Crystal; Space group; Case; Functional; Remark; Result; experimental value
SbB2N3; Fmm2; -; DFT (LDA); doubtful; DOS near EF (about ±0.2 eV) 0.087 states/eV per atom; -
TiSiC2; P3m1; +1.6% equibiaxial strain in (11-20), other strain components zero; DFT-PBEsol; without LO-TO splitting; highest Γ-point phonon frequency 698 1/cm; -
Na2ZnGeO4; Pmm2; -; DFT-PBE; -; cell volume per atom 11.1 A^3/atom; Na2ZnGeO4 (Pc): volume 13.26 Å³/atom (diffraction)
YScFe2O6; P-3m1; -; MACE-MPA-0 (machine-learned potential); -; elastic stiffness coefficient c44 89.32 GPa; -
FeB-type TiSi; Pnma; -; DFT (LDA); -; DOS near EF (about ±0.4 eV) 0.406 states/eV per atom; -
ordered Sn0.125Ge0.75Si0.125; R3m; under biaxial strain of +2% in the (11-20) plane; DFT-PBEsol; -; out-of-plane strain ε⊥ for the (11-20) orientation -1.014 %; -
La3TiSc2O9; Cmmm; same cell size and shape as La3TiAl2O9; DFT-PBEsol; -; computed energy gap 0.00 eV; -
NbTi3C4; R-3m; -; GFN1-xTB (tight binding); -; lowest zone-center optical phonon frequency (negative if imaginary) 123.2 1/cm; -